First-principles data

Measurements on unstrained BN (P63/mmc) find a volume of 9.04 Å³/atom (diffraction).
Task: estimate the optB88-vdW result for BN (P63/mmc) (biaxial ε∥ = +3.6%, (0001) plane).
Answer: volume per atom 9.6 Å³/atom

Q: What does PBEsol give for bcc Fe (Im-3m) (biaxial ε∥ = +4.5%, (111) plane) (remark: doubtful)?
A: The spin polarization near the Fermi level is 35.04 % and the elastic strain energy is 50.75 meV atom⁻¹.

Task: estimate the PBE+D3(BJ) result for Zn6S2Se3Te (Cm) (under uniaxial strain of -1.2% in the [010] direction).
Answer: conduction-band effective mass 0.12 m0

Q: What does PBE0@PBE give for elpasolite Cs2LiLaCl6 (Fm-3m)?
A: The computed band gap is 7.33 eV.

Task: estimate the PBEsol result for PtHgO2 (P21/c) (under uniaxial strain of -1% in the [010] direction).
Answer: maximum first-shell bond length around oxygen 2.142 Å and mean lateral strain ε_lat 0.401 %

Task: estimate the PBEsol result for BaPbGe2O6 (P4/mmm).
Answer: heat of formation -1.83 eV atom⁻¹

Q: What does PBEsol give for TiMoN (I41md) (under uniaxial strain of -1.2% in the [100] direction)?
A: The density of states within about 0.2 eV of the Fermi energy is 0.819 states/eV per atom, the elastic strain energy is 1.694 meV atom⁻¹ and the σ_uniaxial (tensile > 0) is -3.418 GPa.

Q: What does HSE06@PBE give for CsKH6HfO6 (R3)?
A: The computed minimum direct energy gap is 6.719 eV.

Q: What does RPBE give for cubic PbTiO3 (remark: doubtful)?
A: The conduction-band effective mass is 0.68 m0.

Q: What does PBE+D3(BJ) give for NbWMo2S8 (P3m1)?
A: The volume per atom is 17.6 Å³/atom.

Task: estimate the PBE+U result for GdRhIn4 (Pmma).
Answer: volume per atom 23.2 Å³/atom

Task: estimate the SevenNet-0 (machine-learned potential) result for NiAg (P4/mmm) (remark: without LO-TO splitting).
Answer: highest-frequency Γ mode without LO–TO splitting 214 1/cm

Q: What does PBEsol give for β-PbF2 (biaxial ε∥ = +1.2%, (001) plane)?
A: The conduction-band effective mass is 0.70 m0.

Task: estimate the RPBE result for Co2FeSi (Fm-3m).
Answer: computed band gap 0.00 eV

Q: What does r2SCAN give for Cs2In2Mn2O7 (P-31m)?
A: The net spin moment is 0.61 μ_B/atom.

In experiments on AgZn (Pm-3m), a = 3.16 Å (β', cP2).
Task: estimate the PBE result for B2 AgZn.
Answer: a-axis length 3.184 Å, mass density 8.914 g/cm3, average nearest-neighbor distance ⟨dNN⟩ 2.757 Å, shortest Ag nearest-neighbour distance 2.757 Å and maximum first-shell bond length around silver 2.757 Å

Task: estimate the PBE result for Ba2ZnTeO6 (Fm-3m).
Answer: heat of formation -1.95 eV atom⁻¹

Q: What does PBEsol+D3(BJ) give for LiBeAs (P4/nmm)?
A: The minimum optical phonon frequency ω_min at the Γ point (imaginary modes negative) is 112.8 1/cm.

Task: estimate the PBE result for InGaAl2AsSb3 (Pm) (under uniaxial strain of +2% in the [010] direction) (remark: doubtful: the gap is so narrow that the bands may be crossed or inverted).
Answer: computed band gap 0.10 eV

As measured, Si (Fd-3m) has a volume of 20.02 Å³/atom (298 K, diffraction).
Q: What does LDA give for c-Si?
A: The volume per atom is 19.7 Å³/atom.

Q: What does MACE-MPA-0 (machine-learned potential) give for Hf3Co3Ge2Si (P-6)?
A: The volume per atom is 15.0 Å³/atom.

Q: What does PBEsol give for ordered GeSe0.5Te0.5 (Cm) (biaxial ε∥ = +2%, (010) plane)?
A: The elastic strain energy is 5.217 meV atom⁻¹ and the direction-averaged in-plane stress σip (positive for tension) is 1.723 GPa.

Task: estimate the PBE+D3 result for In2Al8P5Sb5 (Cm) (under uniaxial strain of +1.5% in the [010] direction).
Answer: conduction-band effective mass 0.41 m0

Task: estimate the Stillinger-Weber (force field) result for HgZn2S3 (P3m1) (biaxial ε∥ = +1%, (0001) plane).
Answer: volume per atom 21.7 Å³/atom

Experiment gives Pb (Fm-3m) a shear modulus of 5.59 GPa (cast), a Young's modulus of 16 GPa, a C11 of 49.66 GPa (fcc, single crystal, 296 K, adiabatic) and a C12 of 39.2 GPa (single crystal, 293 K, ultrasonic).
Q: What does PBEsol+SOC give for fcc Pb?
A: The density of states within about 0.2 eV of the Fermi energy is 0.515 states/eV per atom, the ⟨vF⟩ is 13.35 10⁵ m/s, the modulus of rigidity (Hill average) is 11.18 GPa, the modulus of elasticity (Hill average) is 31.01 GPa, the single-crystal elastic constant C11 is 53.06 GPa and the single-crystal elastic constant C12 is 42.30 GPa.

Task: estimate the PBE result for kieserite-type MgH2SeO5.
Answer: a-axis length 6.995 Å, unit cell dimension b 8.300 Å, lattice constant c 7.755 Å, mass density 3.038 g/cm3, average nearest-neighbor distance ⟨dNN⟩ 1.487 Å and β (conventional cell) 115.9 deg

Task: estimate the PET-OMat-S (machine-learned potential) result for Bi2FeAlO6 (P4/mmm) (remark: without LO-TO splitting).
Answer: highest-frequency Γ mode without LO–TO splitting 716 1/cm

Q: What does PBEsol give for Fe2Co5Pd3 (P3m1)?
A: The volume per atom is 12.0 Å³/atom.

Task: estimate the PBEsol result for Zr3Ge3N8 (Imm2).
Answer: computed band gap 0.79 eV

Q: What does LDA give for GaAlNP (P3m1) (biaxial ε∥ = +1.6%, (0001) plane)?
A: The elastic strain energy is 5.754 meV atom⁻¹ and the direction-averaged in-plane stress σip (positive for tension) is 3.752 GPa.

Task: estimate the PW91 result for a nanosheet of ordered InSe0.75S0.25 (in-plane strain: +0.8%, biaxial) (remark: doubtful).
Answer: ionization potential (IP) 6.00 eV

Task: estimate the rSCAN result for ScInGa2O6 (P-3m1) (remark: doubtful: it includes the strain energy of another functional's geometry).
Answer: heat of formation -2.46 eV atom⁻¹